First-principles data

orthorhombic GaAl4NP4 in #44, +2% [001] uniaxial strain, lateral dimensions fixed
functional: HSE06@PBE
calculated smallest direct gap: 1.399 eV

corundum-type In2S3, -0.5% uniaxial deformation along [11-20]
functional: MS-B86bl
calculated smallest direct gap: 1.121 eV
experiment: unstrained In2S3 (β, I41/amd): smallest direct gap = 2.03 eV (300 K, optical)

orthorhombic Lu2S3 in #62, -1% uniaxial deformation along [001]
functional: TM
calculated smallest direct gap: 0.715 eV

C18H12N4 in P-1, at 1 GPa
functional: r2SCAN+D3(BJ)-ATM
calculated smallest direct gap: 1.550 eV

trigonal Zr5SSe9 in #156, at 1.5 gigapascals
functional: rVV10
remark: doubtful: the gap is so narrow that the bands may be crossed or inverted
calculated smallest direct gap: 0.704 eV

β-CdUO4, +0.8% uniaxial deformation along [001]
functional: SCAN
calculated smallest direct gap: 2.379 eV

monoclinic La4SiGeBr4 in #10, under +3.6% shear between [100] and [010]
functional: HSE06+D3
calculated smallest direct gap: 0.633 eV
energy relative to the unstrained cell: 3.418 meV/atom
shear stress: 0.894 GPa

cubic Sn3Sb4 in #215, at 2 gigapascals
functional: r2SCAN
remark: doubtful: the gap is so narrow that the bands may be crossed or inverted
calculated smallest direct gap: 0.144 eV

triclinic Ga3In3NP4As in #1
functional: HLE16
calculated smallest direct gap: 0.879 eV

cubic RhLiCs2F6 in #225
functional: HSE06
calculated smallest direct gap: 4.371 eV
median energy of the optical transitions: 14.75 eV

AuGaS2 in I-42d
functional: MN12-SX
calculated smallest direct gap: 0.972 eV
hole mass (harmonic mean over directions): 0.329 m_e

orthorhombic HgCd4S4Te in #44
functional: WC
calculated smallest direct gap: 0.313 eV

tetragonal KHBr2 in #140, under +4.5% shear between [001] and [100]
functional: HSE06
calculated smallest direct gap: 5.563 eV
hole mass (harmonic mean over directions): 1.095 m_e
energy relative to the unstrained cell: 0.776 meV/atom
shear stress: 0.189 GPa

rhombohedral BiBa2SbO6 in #148
functional: HSE06
calculated smallest direct gap: 4.003 eV
median energy of the optical transitions: 9.061 eV

trigonal SnAlTe3 in #162
functional: HSE06+D3(BJ)
calculated smallest direct gap: 1.307 eV

trigonal AlInScN3 in #156, +2.4% [0001] uniaxial strain, lateral dimensions fixed
functional: PBEsol
calculated smallest direct gap: 0.882 eV

trigonal Ca6SbP5 in #157
functional: HSE06
calculated smallest direct gap: 1.660 eV

triclinic Cu2HPSe4 in #1
functional: PBEsol
calculated smallest direct gap: 0.441 eV

orthorhombic Al2SiO5 in #58
functional: HSE06
calculated smallest direct gap: 6.859 eV
experiment: band gap = 9.2 eV (andalusite, 300 K, normal-incidence specular reflectance)

tetragonal VLaO4
functional: HSE06
calculated smallest direct gap: 4.577 eV

tetragonal NaRbPo in #129
functional: vdW-DF-cx
calculated smallest direct gap: 1.345 eV

monoclinic MgCa5Te5S in #8, +0.75% (100) biaxial strain
functional: evGW0@r2SCAN
calculated smallest direct gap: 3.572 eV

orthorhombic Ca3SiO in #74, -2% uniaxial deformation along [100]
functional: GW (G0W0@r2SCAN)
calculated smallest direct gap: 0.897 eV
experiment: unstrained Ca3SiO (Imma): band gap = 0.87 eV (powder, diffuse reflectance)

orthorhombic In2MgO4 in #64
functional: DD-RSH-CAM
calculated smallest direct gap: 3.060 eV

monoclinic C6H18BGaO in #14
functional: r2SCAN+D3(BJ)
remark: doubtful: the cell isn't fully relaxed
calculated smallest direct gap: 5.986 eV

monoclinic C5H10N2O6 in #4, at 8 gigapascals
functional: HSE06+D3(BJ)
calculated smallest direct gap: 6.441 eV

triclinic C18H4I4N4S4 in #2
functional: HSE06+D3(BJ)
calculated smallest direct gap: 2.198 eV
hole mass (harmonic mean over directions): 3.371 m_e

CdO in Fm-3m, +2.25% uniaxial strain along [001]
functional: HSE03
calculated smallest direct gap: 1.831 eV
experiment: unstrained CdO (cubic, Fm-3m): smallest direct gap = 2.27 eV

Cs2NiTeO6 in P-3m1, at 16 GPa
functional: GW (G0W0@r2SCAN)
calculated smallest direct gap: 4.075 eV

orthorhombic SnZrPb2O6 in #25
functional: TASK
calculated smallest direct gap: 4.199 eV

orthorhombic SnSr2Sb2 in #36
functional: r2SCAN
calculated smallest direct gap: 0.662 eV

triclinic C6H8B2O4 in #2, +2.4% biaxial (010) strain at constant perpendicular cell length
functional: HSE06+D3
calculated smallest direct gap: 4.516 eV
energy relative to the unstrained cell: 1.748 meV/atom
mean in-plane stress, positive in tension: 1.661 GPa